According to DFT-PBEsol, HgZn2S2Se in P3m1 (remark: without LO-TO splitting) has a highest Γ-point phonon frequency of 323 cm^-1.
At the DFT-r2SCAN level, SrCaTi2O6 in I-42m, No. 121 (ε_biax = -2.4% in the (001) plane) (remark: without LO-TO splitting) shows a highest Γ-point phonon frequency of 857 cm^-1.
At the DFT-PBEsol level, 2H-silver aluminate (ε_biax = +1.5% in the (0001) plane) (remark: without LO-TO splitting) shows a highest Γ-point phonon frequency of 763 cm^-1. When unstrained AgAlO2 (3-layer polytype, R-3m) is measured, the highest zone-centre phonon is 711 cm⁻¹ (powder, Raman).
At the DFT-PBEsol level, NiAs-type titanium monosulfide (+3% [11-20] uniaxial strain, lateral dimensions fixed) (remark: without LO-TO splitting) shows a highest Γ-point phonon frequency of 349 cm^-1.